Computed values

ordered Ge$_{1.5}$Si$_{1.5}$N$_4$ [P$\bar{6}$, hexagonal], point defect N$_\text{Ge}$ (q = 0), periodic cell with 28 atoms; r²SCAN; net spin moment of the cell 1 μB; largest spin moment on one atom 0.424 μB
Sb$_2$Se$_2$Te [R$\bar{3}$m, rhombohedral], nanosheet, 2 ML; PBE0@PBE; ionization potential 5.48 eV
GaAlPSb [R3m, rhombohedral]; PBEsol (remark: doubtful: the gap is so narrow that the bands may be inverted); hole mass (harmonic mean over directions) 0.130 m_e
MgCd$_2$ZnSe$_4$ [P1, triclinic], point defect Bi$_\text{Cd}$ (site 2 of 2), site fraction 1/8; SCAN; largest spin moment on one atom 0.256 μB
HfZrSn$_2$Se$_8$ [C2, monoclinic]; PET-OMat-S+D3(BJ) (machine-learned potential); formation energy -0.60 eV per atom
monoclinic silver carbonate; PET-OMat-S+D3(BJ) (machine-learned potential); volume 12.6 Å³ per atom [experiment: volume 12.57 Å³/atom (diffraction)]
MoSi2-type Hf2Cu [I4/mmm], under -0.8% of biaxial strain in the (001) plane; LDA; density of states within about 0.4 eV of the Fermi level 0.589 states/eV per atom
magnesium oxide (MgO), (001)-oriented film, approximately 8 Å thick; LDA; theoretical band gap 3.73 eV